DFT results

With DFT-LDA, we obtain for ordered Ta$_{0.5}$Nb$_{0.5}$ (Cmmm) a volume of 17 Å³ per atom.
Calculations on 2H-Si$_{0.5}$Ge$_{0.5}$ (+2.4% (10$\bar{1}$0) biaxial strain) with GGA-PBE (remark: without LO-TO splitting) yield a highest phonon wavenumber at q = 0 (without LO–TO splitting) of 388 cm⁻¹. When Si0.5Ge0.5 (diamond-type random alloy, Fd-3m) is measured, the highest zone-centre phonon is 490 cm⁻¹ (film, 300 K, Raman scattering).
Calculations on TaMoS2Se2 (P3m1) (+3% biaxial strain in the (0001) plane, other dimensions held) with rev-vdW-DF2 (remark: doubtful: the average over energy may be far from the value at the Fermi level itself, and can even change the other way) yield an average DOS within approximately ±0.4 eV of the Fermi level of 0.380 states/eV per atom.
With revPBE, we obtain for Fe$_2$CoNi (P4/mmm) a net spin moment of 2.0 μB per atom.
With GGA-PBE, we obtain for a 2D sheet of PtTe$_2$ (platinum ditelluride) (uniaxial Δa/a$_0$ = +0.75%, with a the shortest lattice vector) a hole effective mass (harmonic mean over directions) of 0.516 m₀, an E$_{strained}$ − E$_{unstrained}$ of 0.396 meV/atom and a uniaxial stress (tension positive) of 0.439 N/m.
Calculations on a 2D sheet of NiIBr (isotropic in-plane strain of +4%) with PBEsol+U (remark: doubtful) yield an ionisation energy of 5.8 eV.
Calculations on NaInCl4 (P3m1) with r2SCAN+D4 yield a calculated band-gap energy of 0.8 eV.
Calculations on Na$_2$BiSbO$_6$ (R3) with PBE+D3(BJ) (remark: doubtful) yield a hole effective mass (harmonic mean over directions) of 5.804 m₀.
Calculations on ReO3-type tungstia (+0.5% (001) biaxial strain) with AM05 yield a lowest zone-center optical phonon frequency (negative if imaginary) of -303.2 cm⁻¹.
With GGA-PBEsol, we obtain for MgFeF4 (Cmmm) a unit cell dimension a of 6.693 Å, a length of lattice vector b of 6.841 Å, a c-axis lattice parameter of 3.026 Å, a calculated density of 3.743 g/cm3, a ⟨d$_{NN}$⟩ of 1.998 Å and a shortest center-to-vertex distance in the Fe coordination polyhedron of 2.044 Å.
Calculations on ordered SnS$_{0.5}$Se$_{1.5}$ (P3m1) (-0.75% (0001) biaxial strain) with PBE+D3(BJ) yield a unit cell dimension a of 3.769 Å, a c-axis lattice parameter of 12.00 Å, a calculated density of 5.694 g/cm3, a ⟨d$_{NN}$⟩ of 2.679 Å, a shortest center-to-vertex distance in the S coordination polyhedron of 2.618 Å and a longest S–X distance (X = first-shell neighbor) of 2.618 Å.
With r²SCAN, we obtain for ordered Ca$_{0.5}$Ba$_{0.5}$HfO$_3$ (Amm2) (remark: doubtful) a hole effective mass (harmonic mean over directions) of 1.883 m₀.
Calculations on CdCoMnO$_4$ (Pmmn) with PBE+U yield a net spin moment of 0.9 μB per atom.
Calculations on Ba3ZrPb2O9 (P4/mmm) with revPBE (remark: doubtful: it includes the strain energy of another functional's geometry) yield a formation energy per atom of -2.0 eV per atom.
With PBEsol+D3(BJ), we obtain for ordered CdTe$_{0.5}$Se$_{0.5}$ (P$\bar{4}$m2) (-3% (001) biaxial strain) an E$_{strained}$ − E$_{unstrained}$ of 7.093 meV/atom and a mean in-plane stress (negative in compression) of -1.252 GPa.
Calculations on Bi$_2$RuFeO$_6$ (R3) (-3% (0001) biaxial strain) with GGA-PBE yield a unit cell dimension a of 5.495 Å, a c-axis lattice parameter of 14.52 Å, a calculated density of 8.801 g/cm3, a ⟨d$_{NN}$⟩ of 2.068 Å, a shortest center-to-vertex distance in the Fe coordination polyhedron of 1.963 Å and a longest Fe–X distance (X = first-shell neighbor) of 2.170 Å.